Computed values

With AMSET without the carriers' screening of phonons (r2SCAN's bands fitted to HSE06's, with spin-orbit coupling), we obtain for Ga1 In1 Te4 Tl2 (No. 121) (temperature: 600, bands: hse06, carriers: electrons, doping: 19) a mobility of electrons at 600 K by AMSET of 21 cm²/(V s), a mobility of electrons at 600 K by AMSET along the second-best axis of 19 cm²/(V s), a share of polar phonons in the pure crystal's scattering of electrons at 600 K of 96 %, a rate at which polar phonons scatter electrons in the pure crystal at 600 K of 183.7 per ps, a mobility with 10¹⁹ electrons per cm³ at 600 K by AMSET of 20 cm²/(V s) and a conductivity with 10¹⁹ electrons per cm³ at 600 K by AMSET of 33 S/cm. With r2SCAN, we obtain for Ga1 La1 Y2 (No. 123) a formation energy of -0.3 eV/atom. With r2SCANh, we obtain for ordered In₀.₄Al₀.₆As (No. 5) a net magnetic moment of 0.0 μB/atom. With r2SCAN+U, we obtain for Mn3Au4O8 (P41212) a calculated band gap of 0.2 eV. With r2SCAN+rVV10, we obtain for the nitrogen trifluoride(41-50) surface (No. 160) a surface energy of 0.1 J/m2. With r2SCAN, we obtain for Be6 O8 Si1 (No. 62) a lattice thermal conductivity along a at 300 K by the Boltzmann equation in r2SCAN of 56.51 W/(m K), a lattice thermal conductivity along b at 300 K by the Boltzmann equation in r2SCAN of 79.27 W/(m K), a lattice thermal conductivity along c at 300 K by the Boltzmann equation in r2SCAN of 106.99 W/(m K), a free path beyond which half of the heat is carried at 300 K by the Boltzmann equation in r2SCAN of 147.2 nm, a mean lattice thermal conductivity with one isotope of each element at 300 K by the Boltzmann equation in r2SCAN of 82.98 W/(m K) and a share of the heat-carrying phonons' scattering that is by four-phonon collisions at 300 K by the Boltzmann equation in r2SCAN of 2.1 %. Calculations on the ordered In₀.₂Al₀.₈Sb(210) surface (No. 82) with r2SCAN+rVV10 yield a surface energy of 0.7 J/m2. Calculations on chromium disilicide (No. 139) with r2SCAN yield a density of 5.16 g/cm³, an energy above competing phases of -123 meV/atom, a cohesive energy of 4.54 eV/atom and a states at Fermi level of 0.05 per eV per atom. In experiments on CrSi2 (P6222), the density is 4.93 g/cm³ (298 K, experimental, not X-ray). With r2SCAN+U, we obtain for Co1 K1 Mn2 O6 (No. 63) a formation energy of -1.8 eV/atom. Calculations on Sc2 Se4 Sn1 (No. 62) with Meep, on r2SCAN+rVV10 with the gap of HSE06 yield a wire-grid extinction ratio at 365 nm of 28.4 dB and a wire-grid transmittance at 365 nm of 65 %. Calculations on tusionite (MnSn(BO₃)₂) with r2SCAN+U yield a bulk modulus of 153 GPa. With Boltzmann transport at a constant relaxation time (r2SCAN's bands fitted to HSE06's, with spin-orbit coupling), we obtain for realgar (tetraarsenic tetrasulfide) a conductivity mass with 10²¹ holes per cm³ at 600 K of 2.72 mₑ, a Seebeck coefficient with 10²¹ holes per cm³ at 600 K from the bands alone of 103 μV/K, a ratio of the best axis's peak power factor with electrons at 600 K to the worst axis's at that doping of 1.8, a ratio of the best axis's peak power factor with holes at 600 K to the worst axis's at that doping of 4.5, a complexity factor with 10²¹ electrons per cm³ at 600 K of 0.7 and a complexity factor with 10²¹ holes per cm³ at 600 K of 0.6. Calculations on Al1 Bi1 Ga1 In1 Sb2 (No. 156) with r2SCAN yield a density of 5.71 g/cm³, an energy above competing phases of 27 meV/atom, a cohesive energy of 2.86 eV/atom and a states at Fermi level of 0.00 per eV per atom. With r2SCAN+U, we obtain for CrVO4 (Imma) a largest atomic moment of 2.37 μB, a magnetisation of 0.00 T and a lead of parallel spins over the best other order of -4 meV per magnetic atom. Experimentally, CrVO4 (Cmcm) has an ordered moment of 2.1 μB (for Cr, 4.2 K). With r2SCAN+rVV10, we obtain for Hf1 S6 Sn3 (No. 160) a width of the hyperbolic range of photon energy of 0.36 eV, a chroma C* of 7, a lightness L* of 57, a redness a* of 4, a yellowness b* of -6 and a least plasma energy over polarisations of 0.23 eV. Calculations on yttrium aluminium monoclinic (YAM) with r2SCAN0 yield a volume of 13 Å³/atom. In the lab, Y4Al2O9 (P21/c) shows a volume of 13.60 Å³/atom (293 K, diffraction).